Calculated properties

We ran r2SCAN on monoclinic In4N2PSb (Cm) and found that its average volume per atom is 22.2 A^3/atom.
We ran PET-MAD-S 1.6 (machine-learned potential) on rock-salt LaP (Fm-3m) and found that its average volume per atom is 27.4 A^3/atom. In experiments on it, the volume is 27.34 Å³/atom (diffraction).
When kesterite-type CZTSe ((001) biaxial strain, ε = +1%) is calculated with PET-OMat-S+D3(BJ) (machine-learned potential), the average volume per atom is 23.0 A^3/atom. In the lab, unstrained Cu2ZnSnSe4 (I-42m) shows a volume of 22.93 Å³/atom (diffraction).
We ran PET-OMAD-S (machine-learned potential) on tetragonal Ga3P2Sb (I-4m2) and found that its average volume per atom is 22.6 A^3/atom.
When tetragonal TaKO2S (P4/mmm) (under an applied pressure of 15 GPa) is calculated with PBE, the average volume per atom is 14.7 A^3/atom.
We ran PBE on orthorhombic Si2GeO6 (C222) (+0.8% strain applied along the [100] axis) and found that its average volume per atom is 14.9 A^3/atom.
When rhombohedral TiSnC2 (R-3m) ((0001) biaxial strain, ε = -1.2%) is calculated with PBEsol, the average volume per atom is 11.4 A^3/atom.
We ran PET-OMAD-S (machine-learned potential) on Al5In3P2As2Sb4 (Cm) (-0.8% biaxial strain in the (010) plane) and found that its average volume per atom is 26.7 A^3/atom.
When monoclinic Ta3HfSi4 (Pm) is calculated with PET-OMat-S (machine-learned potential), the average volume per atom is 15.8 A^3/atom.
We ran PBEsol on hexagonal MoRu4NbC6 (P-6m2) and found that its average volume per atom is 9.9 A^3/atom.
When rhombohedral Sb (R-3m) (+1% uniaxial strain along [11-20]) is calculated with PBE, the average volume per atom is 32.5 A^3/atom. In the lab, unstrained Sb (R-3m) shows a volume of 30.21 Å³/atom (299 K, diffraction).
When hexagonal DyH3O3 is calculated with PBE, the average volume per atom is 9.0 A^3/atom. As measured, DyH3O3 (P63/m) has a volume of 8.74 Å³/atom (diffraction).
We ran SevenNet-l3i5 (machine-learned potential) on IrAg (Cmmm) and found that its average volume per atom is 16.3 A^3/atom.
We ran PBEsol on HgZn2S3 (P3m1) (-0.5% biaxial strain in the (0001) plane) and found that its average volume per atom is 21.0 A^3/atom.
We ran PET-MAD-S 1.6 (machine-learned potential) on monoclinic TaSbO5 (P2/m) ((001) biaxial strain, ε = -1.2%) and found that its average volume per atom is 12.0 A^3/atom.
When hexagonal AsTe (P63/mmc) (starting prototype: wurtzite) is calculated with PET-OMAD-S (machine-learned potential), the average volume per atom is 31.1 A^3/atom.